Formula; Space group; Case; Theory; Remark; Volume [Å³/atom]; observed
tetragonal BiOCl; P4/nmm; at 4 GPa; PBE+D3(BJ); -; 17.6; BiOCl (P4/nmm) at ambient pressure: volume = 18.52 Å³/atom (diffraction)
L12 Ir3Ta; Pm-3m, no. 221; -; PW91; -; 15.1; volume = 14.70 Å³/atom (diffraction)
Ga2SbBi; P4mm, no. 99; -; PBE+D3(BJ); -; 24.8; -
ordered InAs0.5Sb0.5; P3m1, no. 156; -; MACE-MPA-0 (machine-learned potential); -; 32.9; -
ZrLa4Si2O12; R-3, no. 148; under biaxial strain of -1.6% in the (0001) plane; r2SCAN; -; 11.6; -
Ti2ThO6; C2/m, no. 12; -; r2SCAN; -; 12.9; volume = 12.84 Å³/atom (diffraction)
GaAlP2; R3m; -2.25% biaxial strain in the (11-20) plane; PBEsol; -; 19.7; -
berthierite (FeSb2S4); Pnma, no. 62; -2.4% axial strain in the [100] direction; PBEsol; doubtful; 18.7; unstrained FeSb2S4 (Pnma): volume = 21.77 Å³/atom (diffraction)
ZnPdTi2; P4/mmm, no. 123; under biaxial strain of -1% in the (001) plane; AM05; -; 15.0; -
ordered Si0.75Sn0.25; P-4m2, no. 115; -; r2SCAN; -; 23.4; -
Cd3ZnS2Se2; Pm; -1.5% uniaxial strain along [010]; PBE; -; 26.1; -
Pb3ZnO4; P4mm, no. 99; +0.5% axial strain in the [100] direction; PET-OMAD-S+D3(BJ) (machine-learned potential); -; 16.8; -
2H-SnS2; P-3m1; +0.5% uniaxial strain along [1-100]; r²SCAN+D3(BJ); -; 23.0; -
L10 NiCu; -; -; r2SCAN; -; 10.9; -
Zn7S4Se3; R3m; R3m order with 43% unlike pairs; SevenNet-0+D3(BJ) (machine-learned potential); -; 20.8; -
Bi; Im-3m; -; PBEsol; -; 29.9; Bi (R-3m): volume = 35.39 Å³/atom (diffraction)